When MoNb3Si8 (P2/m) is calculated with PBE, the DOS within ~0.4 eV of EF is 0.299 states/eV per atom. We ran vdW-DF-C09 on Td-WTe2 (under uniaxial strain of -2% in the [010] direction) and found that its DOS within ~0.4 eV of EF is 0.247 states/eV per atom. When ordered Mg7Al0.5Ga0.5 (Amm2) (sheared by +1.5% between the [100] and [001] axes) is calculated with PBE, the DOS within ~0.4 eV of EF is 0.336 states/eV per atom. When HfWS4 (P-3m1) (with the lattice vectors of WMoS4) is calculated with PBE+D3(BJ), the DOS within ~0.4 eV of EF is 0.196 states/eV per atom. We ran AM05 on PbSi5Ge6 (P3m1) (under uniaxial strain of +1% in the [0001] direction) and found that its DOS within ~0.4 eV of EF is 0.126 states/eV per atom, its strain energy per atom is 0.607 meV atom⁻¹ and its uniaxial stress (tension positive) is 0.907 GPa. When infinite-layer FeSrO2 (ferromagnetic) is calculated with PBE, the DOS within ~0.4 eV of EF is 0.479 states/eV per atom, the near-EF spin polarization is -67.35 % and the largest local magnetic moment (spin contribution) is 2.958 Bohr magnetons. Measurements on FeSrO2 (P4/mmm) find an ordered moment of 3.6 μB (for Fe, at 10 K, by neutron diffraction, on a powder). When SiC (P3m1) is calculated with GFN1-xTB (tight binding), the DOS within ~0.4 eV of EF is 0.150 states/eV per atom. We ran PBE on NbTi3O8 (P2/m) ((100) in-plane biaxial strain of -1.5%) (remark: doubtful) and found that its DOS within ~0.4 eV of EF is 0.309 states/eV per atom. We ran SCAN on Nb5P6 (P6_3/mcm) and found that its DOS within ~0.4 eV of EF is 0.473 states/eV per atom. When Hf2Zr3Ti3Si8 (Pmm2) is calculated with r2SCAN, the DOS within ~0.4 eV of EF is 0.465 states/eV per atom. When Ni9Fe2Mn (P-3m1) ((0001) in-plane biaxial strain of +1.5%) is calculated with PBEsol, the DOS within ~0.4 eV of EF is 0.846 states/eV per atom, the near-EF spin polarization is -37.12 %, the largest local magnetic moment (spin contribution) is 3.221 Bohr magnetons, the strain energy per atom is 6.606 meV atom⁻¹ and the average of the two in-plane principal stresses (tension taken as positive) is 6.324 GPa. When Ni3CoSi8 (C2/m) (under uniaxial strain of +1% in the [010] direction) is calculated with PBEsol, the DOS within ~0.4 eV of EF is 0.201 states/eV per atom, the strain energy per atom is 0.716 meV atom⁻¹ and the uniaxial stress (tension positive) is 1.892 GPa. We ran PBEsol on Nb2TaN3 (C2/m) and found that its DOS within ~0.4 eV of EF is 0.413 states/eV per atom. When YAg2Al3 (P6/mmm) (on the lattice of YNi2Al3) is calculated with LDA, the DOS within ~0.4 eV of EF is 0.369 states/eV per atom. We ran revPBE on Zr2CN (C2/m) (under uniaxial strain of -0.8% in the [010] direction) and found that its DOS within ~0.4 eV of EF is 0.281 states/eV per atom. We ran PBEsol on Al2Co3GeO8 (Imm2) (under uniaxial strain of -1.5% in the [100] direction) (remark: doubtful) and found that its DOS within ~0.4 eV of EF is 0.423 states/eV per atom and its near-EF spin polarization is -1.83 %. We ran PBE on Nb2TaC3 (P-6m2) ((0001) biaxial strain, ε∥ = +2.4%, ε⊥ = 0) and found that its DOS within ~0.4 eV of EF is 0.444 states/eV per atom. When Pb2CGe (P3m1) (at 4 GPa) is calculated with LDA, the DOS within ~0.4 eV of EF is 0.367 states/eV per atom. When Ni2ZnO4 spinel (spin polarization neglected) is calculated with PBEsol (remark: doubtful), the DOS within ~0.4 eV of EF is 0.819 states/eV per atom. When ordered W0.75Mo0.25Si2 (Cmmm) ((100) biaxial strain, ε∥ = +1%, ε⊥ = 0) is calculated with r2SCAN (remark: doubtful: the average over energy may be far from the value at the Fermi level itself, and can even change the other way), the DOS within ~0.4 eV of EF is 0.098 states/eV per atom. We ran PBE on Pt4RuMoSi6 (Pm) and found that its DOS within ~0.4 eV of EF is 0.287 states/eV per atom. We ran GFN1-xTB (tight binding) on ReMo3S6Se2 (P3m1) (sheared by +4.5% between the [1-100] and [11-20] axes) and found that its DOS within ~0.4 eV of EF is 0.246 states/eV per atom, its strain energy per atom is 3.840 meV atom⁻¹ and its shear component of the stress tensor is 1.557 GPa. We ran LDA on NbHf2VO8 (Cmm2) and found that its DOS within ~0.4 eV of EF is 0.340 states/eV per atom, its near-EF spin polarization is 89.48 % and its largest local magnetic moment (spin contribution) is 1.562 Bohr magnetons. When Ag2CuSn (P3m1) is calculated with r2SCAN (remark: doubtful), the DOS within ~0.4 eV of EF is 0.346 states/eV per atom.